{"formula": "MgO", "sg": "No. 166", "xc": "r2SCAN shifted to the HSE06 gap", "refractive index in the long-wavelength limit": 1.70, "high-frequency relative permittivity": 2.89, "refractive index at a wavelength of 589 nm": 1.72, "zero-frequency electronic birefringence Δn(0)": 0.005, "Δn at 589 nm": 0.005, "reciprocal dispersive power": 61, "experiment": "MgO (Fm-3m): refractive index 1.73 (at 589 nm); MgO (rocksalt, Fm-3m): electronic permittivity 2.95 (single crystal, 295 K, infrared reflectance)"}
{"formula": "TlInAl2Br8", "sg": "No. 148", "xc": "r2SCAN shifted to the HSE06 gap+SOC", "refractive index in the long-wavelength limit": 1.92, "high-frequency relative permittivity": 3.68, "refractive index at a wavelength of 589 nm": 1.98, "zero-frequency electronic birefringence Δn(0)": 0.013, "Δn at 589 nm": 0.016, "reciprocal dispersive power": 21}
{"formula": "BaAg2SiSeS3", "sg": "Cm", "xc": "r2SCAN shifted to the HSE06 gap", "refractive index in the long-wavelength limit": 2.39, "high-frequency relative permittivity": 5.74, "refractive index at a wavelength of 589 nm": 2.53, "zero-frequency electronic birefringence Δn(0)": 0.161, "Δn at 589 nm": 0.193, "E_onset (direct absorption, α = 1/μm) [eV]": 3.03}
{"formula": "La3LuZr4O14", "sg": "No. 166", "xc": "r2SCAN shifted to the HSE06 gap", "refractive index in the long-wavelength limit": 2.03, "high-frequency relative permittivity": 4.14, "refractive index at a wavelength of 589 nm": 2.07, "zero-frequency electronic birefringence Δn(0)": 0.001, "Δn at 589 nm": 0.002, "reciprocal dispersive power": 40}
{"formula": "CaIn2F8", "sg": "No. 12", "xc": "r2SCAN shifted to the HSE06 gap", "refractive index in the long-wavelength limit": 1.56, "high-frequency relative permittivity": 2.43, "refractive index at a wavelength of 589 nm": 1.57, "zero-frequency electronic birefringence Δn(0)": 0.031, "Δn at 589 nm": 0.032, "reciprocal dispersive power": 79}
{"formula": "Li3Ca2TaSe6", "sg": "C2/m", "xc": "r2SCAN shifted to the HSE06 gap", "refractive index in the long-wavelength limit": 2.70, "high-frequency relative permittivity": 7.27, "refractive index at a wavelength of 589 nm": 3.55, "zero-frequency electronic birefringence Δn(0)": 0.049, "Δn at 589 nm": 0.395, "E_onset (direct absorption, α = 1/μm) [eV]": 1.89}
{"formula": "Yb2Ti2O7", "sg": "No. 227", "xc": "r2SCAN shifted to the HSE06 gap", "refractive index in the long-wavelength limit": 2.07, "high-frequency relative permittivity": 4.29, "refractive index at a wavelength of 589 nm": 2.11, "reciprocal dispersive power": 40, "E_onset (direct absorption, α = 1/μm) [eV]": 4.32, "calculated absorption edge offset above Eg [eV]": 0.17}
{"formula": "Ba2Ti4O9F2", "sg": "No. 12", "xc": "r2SCAN shifted to the HSE06 gap", "refractive index in the long-wavelength limit": 2.10, "high-frequency relative permittivity": 4.39, "refractive index at a wavelength of 589 nm": 2.16, "zero-frequency electronic birefringence Δn(0)": 0.071, "Δn at 589 nm": 0.080, "reciprocal dispersive power": 24}
{"formula": "In2HfF6", "sg": "No. 164", "xc": "r2SCAN+rVV10 shifted to the HSE06 gap", "refractive index in the long-wavelength limit": 1.97, "high-frequency relative permittivity": 3.89, "refractive index at a wavelength of 589 nm": 2.25, "zero-frequency electronic birefringence Δn(0)": 0.452, "Δn at 589 nm": 0.793, "E_onset (direct absorption, α = 1/μm) [eV]": 2.59}
{"formula": "RaCo2(PO4)2·H2O", "sg": "No. 5", "xc": "r2SCAN+U shifted to the HSE06 gap", "refractive index in the long-wavelength limit": 1.69, "high-frequency relative permittivity": 2.85, "refractive index at a wavelength of 589 nm": 1.70, "zero-frequency electronic birefringence Δn(0)": 0.018, "Δn at 589 nm": 0.019, "reciprocal dispersive power": 59}
{"formula": "Ba4Mn3PuO12", "sg": "No. 12", "xc": "r2SCAN+U shifted to the HSE06 gap", "refractive index in the long-wavelength limit": 2.26, "high-frequency relative permittivity": 5.13, "refractive index at a wavelength of 589 nm": 2.41, "zero-frequency electronic birefringence Δn(0)": 0.173, "Δn at 589 nm": 0.270, "reciprocal dispersive power": 8.2}
{"formula": "KLiUBr6", "sg": "No. 163", "xc": "r2SCAN+U shifted to the HSE06 gap", "refractive index in the long-wavelength limit": 1.75, "high-frequency relative permittivity": 3.05, "refractive index at a wavelength of 589 nm": 1.79, "zero-frequency electronic birefringence Δn(0)": 0.019, "Δn at 589 nm": 0.023, "reciprocal dispersive power": 25}